Calculations on Nb5Pd (Cmmm, #65) (+1% biaxial strain in the (010) plane) with r2SCAN meta-GGA yield a N(E) within ~0.2 eV of EF of 0.838 states/eV per atom, an E_strained − E_unstrained of 2.837 meV per atom and a direction-averaged in-plane stress σip (positive for tension) of 2.508 GPa. Calculations on NaGaAs (C2/m, #12) (-3% biaxial strain in the (001) plane) with BEEF-vdW (remark: without LO-TO splitting) yield a highest Γ-point phonon frequency of 264 cm^-1. Calculations on InNiSn (P42/mmc) with HSE06 hybrid DFT yield a lowest q = 0 optical phonon frequency ν_opt (minus sign if imaginary) of 28.33 cm^-1. With r2SCAN meta-GGA, we obtain for TiVN (P4/mmm, #123) a ΔHf of -1.2 eV atom⁻¹. Calculations on PbCdBr2I2 (C2/m) (+3.38% shear strain between [010] and [001]) with PET-OMat-S+D3(BJ) (machine-learned potential) (remark: without LO-TO splitting) yield a highest Γ-point phonon frequency of 134 cm^-1. With PET-OMat-S (machine-learned potential), we obtain for HfAgZn2 (F-43m, #216) a ΔHf of -0.1 eV atom⁻¹. With r2SCANh+SOC, we obtain for BaAl2O4 (P6322, #182) a calculated bandgap of 5.4 eV. In the lab, BaAl2O4 (P63) shows a band gap of 5.8 eV (approximate). With HSE12s+SOC, we obtain for Sb2Se2Te (R-3m, #166) a calculated bandgap of 0.5 eV. With rVV10, we obtain for γ′-GaSe (R-3m, #166) a volume per atom of 26 Å³ per atom. Experiment gives GaSe (P63/mmc) a volume of 24.13 Å³/atom (diffraction). Calculations on chalcopyrite AgAlSe2 with PET-OMAD-S (machine-learned potential) yield a volume per atom of 24 Å³ per atom. In the lab, it shows a volume of 23.83 Å³/atom (diffraction). With HISS, we obtain for ordered PbSe0.25Te0.75 (Cmmm, #65) a calculated bandgap of 0.8 eV. Calculations on KNaCdSe2 (I-4m2) with r2SCAN+D3(BJ) yield a lowest q = 0 optical phonon frequency ν_opt (minus sign if imaginary) of 53.82 cm^-1, an ε∞ (isotropic average) of 4.816 and a n∞ (orientational average) of 2.195. With M05-2X, we obtain for Al2C3N6 (R-3c, #167) a calculated bandgap of 7.0 eV. Calculations on InGa2Te2Se (Cm, #8) (+3% biaxial strain in the (001) plane, other dimensions held) with r2SCAN+D3(BJ) (remark: without LO-TO splitting) yield a highest Γ-point phonon frequency of 273 cm^-1. Calculations on TaMoSe2Te2 (P3m1, #156) (+1.6% biaxial strain in the (0001) plane, other dimensions held) with r2SCAN meta-GGA yield a calculated bandgap of 0.0 eV. With PET-OMat-S (machine-learned potential), we obtain for ordered Cu5Sn0.5Ge0.5 (C2/m, #12) (at 1.5 GPa) (remark: without LO-TO splitting) a highest Γ-point phonon frequency of 237 cm^-1. With DFT-LDA, we obtain for Cs2CaI2Cl2 (I4/mmm, #139) (remark: doubtful: it includes the strain energy of another functional's geometry) a mixing energy relative to Cs2CaI4 and Cs2CaCl4 in the I4/mmm structure of 82.30 meV per atom. Calculations on CdB2GeO6 (R-3) with rMGGAC (remark: doubtful) yield a reciprocal of the direction-averaged inverse hole effective mass of 1.675 m_0. Calculations on La2Al3Ge (P-6m2) (on the lattice of Sr2Al3Ge) with r2SCAN meta-GGA yield a N(E) within ~0.2 eV of EF of 0.454 states/eV per atom, an unscreened plasma energy averaged over polarisation directions of 3.458 eV, a Drude ħω_p (ab-plane component) of 3.691 eV, an intraband plasma frequency ωp (E ∥ c) of 2.935 eV, a mean ρ0 × λ over crystal directions of 22.55 10⁻¹⁶ Ω m² and a basal-plane ρλ of 19.86 10⁻¹⁶ Ω m². Calculations on SbAsO4 (I41md, #109) (on the lattice of RuAsO4) with MS-B86bl yield a calculated bandgap of 0.5 eV. With DFT (PBEsol), we obtain for ordered Mg0.25Hg0.5Zn0.25S (I-42m, #121) a reciprocal of the direction-averaged inverse hole effective mass of 0.258 m_0, a Hill shear modulus of 19.40 GPa, a Hill-averaged Young's modulus of 52.82 GPa, a C11 of 80.09 GPa and a C12 of 56.71 GPa. Calculations on Ta2WTi3 (Amm2) with r2SCAN meta-GGA yield a N(E) within ~0.2 eV of EF of 1.263 states/eV per atom, an unscreened plasma energy averaged over polarisation directions of 4.642 eV and a mean ρ0 × λ over crystal directions of 8.534 10⁻¹⁶ Ω m². With DFT-LDA, we obtain for CdPtH6 (R-3) (on the lattice of PdPtH6) a calculated minimum direct energy gap of 2.158 eV. With DFT (PBEsol), we obtain for RbKHgTe (I-4m2, #119) an εs of 15. With DFT (PBEsol), we obtain for YRu2Zn2C (P4/mmm) a ΔHf of -0.3 eV atom⁻¹. With PET-OMat-S (machine-learned potential), we obtain for CsRb2NbSe3Te (Cm, #8) (+1% uniaxial strain along [010]) a lowest q = 0 optical phonon frequency ν_opt (minus sign if imaginary) of 30.51 cm^-1. Calculations on ScNbO4 (I41/a, #88) with DFT (PBEsol) yield a volume per atom of 11 Å³ per atom. Calculations on Co2TaSi2 (I4/mmm, #139) with DFT-LDA yield a N(E) within ~0.2 eV of EF of 0.470 states/eV per atom. Calculations on ordered TlInBr0.5Cl2.5 (P1, #1) with HSE06 hybrid DFT yield a calculated bandgap of 2.4 eV. With r2SCAN meta-GGA, we obtain for TiPtAu (P4/nmm, #129) a N(E) within ~0.2 eV of EF of 0.390 states/eV per atom, an unscreened plasma energy averaged over polarisation directions of 3.905 eV, a Drude ħω_p (ab-plane component) of 4.315 eV, an intraband plasma frequency ωp (E ∥ c) of 2.917 eV, a mean ρ0 × λ over crystal directions of 16.59 10⁻¹⁶ Ω m² and a basal-plane ρλ of 14.17 10⁻¹⁶ Ω m². Calculations on MnCrB2 (Amm2, #38) with r2SCAN meta-GGA yield a volume per atom of 8 Å³ per atom. With DFT (PBEsol), we obtain for FeGe2 (I4/mcm) (-0.8% uniaxial strain along [001]) a volume per atom of 14 Å³ per atom.